Calculated properties

Formula; Symmetry; expt.; Theory; Remark; Calculated band gap [eV]
La3BiTe3; R-3; -; r2SCAN+rVV10; -; 0.66
triclinic SnS2C2N2; P-1; optical gap 3.37 eV (powder, diffuse reflectance); HSE06; -; 3.16
Ce2PI2; P-3m1; -; r2SCAN+rVV10; -; 0.00
monoclinic rubidium samarium yttrium oxide (Rb3Sm2YO6); C2/m; -; r²SCAN; 4f levels left out; 3.99
rhombohedral Eu2NI; R-3m; -; HSE06; -; 0.76
monoclinic LuLiP2S6; C2/c; -; HSE06; -; 3.79
trigonal potassium copper rhodium chloride (K3Cu2RhCl9); P-3m1; -; r²SCAN; -; 0.00
RbVH2Cl8; P-1; -; HSE06; -; 1.95